Sn2GeC (P-4m2), at 6 GPa by r2SCAN -> calculated VBM–CBM gap 0.00 eV
tetragonal NaAgCl2 (P4/mmm), under biaxial strain of +1.6% in the (110) plane by PBE -> calculated VBM–CBM gap 1.26 eV
tetragonal La2RuAlO6 (I4/m) by HSE03 (remark: doubtful: the run may have ended in a false, metastable or unconverged electronic or spin state) -> calculated VBM–CBM gap 0.00 eV
orthorhombic LiCr3O8 (Pnnm), FM state by B3LYP -> calculated VBM–CBM gap 2.98 eV
monoclinic InS (C2/m), under biaxial strain of -0.5% in the (001) plane by r2SCAN0 -> calculated VBM–CBM gap 2.43 eV [experiment: unstrained InS (β, orthorhombic, Pnnm): band gap = 2.07 eV (indirect)]
Ba2FeMoSe6 (I4/m) by PBEsol (remark: doubtful) -> calculated VBM–CBM gap 0.00 eV
orthorhombic InGaAl4As6 (C222), under biaxial strain of -1.2% in the (001) plane by PBEsol -> calculated VBM–CBM gap 1.16 eV
monoclinic CrPS4 (C2/m), biaxially strained by -2.25% in the (001) plane, cell otherwise fixed by LDA -> calculated VBM–CBM gap 0.29 eV [experiment: unstrained CrPS4 (C2/m): optical gap = 1.4 eV (optical absorption edge)]
Ga3P2As (P3m1) by HSE06+D3(BJ) -> calculated VBM–CBM gap 2.08 eV
trigonal In2AlBi3 (P3m1) by HSEsol -> calculated VBM–CBM gap 0.00 eV
Fe2PtPd (P4/mmm), -1% biaxial strain in the (100) plane by PBEsol -> calculated VBM–CBM gap 0.00 eV
orthorhombic ordered Sn0.5Ge0.25Si0.25 (Pmm2), biaxially strained by +2% in the (001) plane, cell otherwise fixed by LDA -> calculated VBM–CBM gap 0.00 eV
SiGe3O8 (C2), -2.4% biaxial strain in the (010) plane, other dimensions held by PBE -> calculated VBM–CBM gap 3.65 eV
orthorhombic SnPbO3 (Amm2), keeping the SnGeO3 lattice by PBEsol -> calculated VBM–CBM gap 1.64 eV [experiment: unstrained SnPbO3 (Fd-3m): band gap = 2.8 eV (powder, UV-vis diffuse reflectance)]
tetragonal BaAl4 (I4/mmm), under biaxial strain of -4.5% in the (100) plane by PBE -> calculated VBM–CBM gap 0.00 eV
w-BN, under biaxial strain of +1% in the (11-20) plane by TPSS -> calculated VBM–CBM gap 5.26 eV [experiment: unstrained BN (hexagonal, P63/mmc): band gap = 6.4 eV (approximate)]
matlockite-type CaHBr, under biaxial strain of +1% in the (001) plane by revPBE+D3(BJ) (remark: doubtful: it relaxed to a cell whose proportions differ from the given one's by over 8%) -> calculated VBM–CBM gap 3.79 eV
NbB2 (P6/mmm), at 16 GPa by PBE -> calculated VBM–CBM gap 0.00 eV [experiment: NbB2 (AlB2 type, P6/mmm) at ambient pressure: band gap = 0 eV (a metal, no gap)]
orthorhombic GeTiO4 (Cmmm) by rSCAN -> calculated VBM–CBM gap 1.70 eV
Ga2AlP2As (P3m1) by r2SCAN+D4 -> calculated VBM–CBM gap 1.60 eV
Si5GeN8 (Pm), +3% biaxial strain in the (001) plane by PBE0@PBE -> calculated VBM–CBM gap 5.61 eV
orthorhombic Hf2ZrTiS8 (Pmm2), 4.5 GPa by HSE03 -> calculated VBM–CBM gap 1.03 eV
monoclinic PbGe3Se4 (Pm) by HSE06@PBE -> calculated VBM–CBM gap 1.11 eV
monoclinic Al7GaN4P4 (Pm), under +3% shear between [010] and [001] by PBE -> calculated VBM–CBM gap 0.00 eV
monoclinic InTe (C2/m), keeping the InSe lattice by r2SCAN+rVV10 (remark: doubtful: so small a gap may close between the k-points) -> calculated VBM–CBM gap 0.02 eV [experiment: unstrained InTe (I4/mcm): band gap = 0.22 eV (polycrystal, optical absorption)]
γ-TiCu (P4/nmm), 12 GPa by PBEsol -> calculated VBM–CBM gap 0.00 eV
rhombohedral GaAlO3 (R3c) by SCAN -> calculated VBM–CBM gap 4.58 eV [experiment: GaAlO3 (alloy, R-3c): band gap = 6.45 eV (film, XPS energy-loss onset)]
rhombohedral ordered Ga0.5Al0.5Sb (R3m) by r2SCAN+rVV10 -> calculated VBM–CBM gap 0.66 eV
GeSiC2 (P-6m2), at 8 GPa by HSE03 -> calculated VBM–CBM gap 0.00 eV
orthorhombic LiAgGeO3 (Pmm2), +1% uniaxial deformation along [001] by HSE06@PBE -> calculated VBM–CBM gap 1.96 eV
rhombohedral Li2TaNbO6 (R-3), ε = +2% along [11-20], all other strain components zero by PBE -> calculated VBM–CBM gap 2.71 eV
orthorhombic In3P2As (Imm2) by HSE06@PBE -> calculated VBM–CBM gap 0.94 eV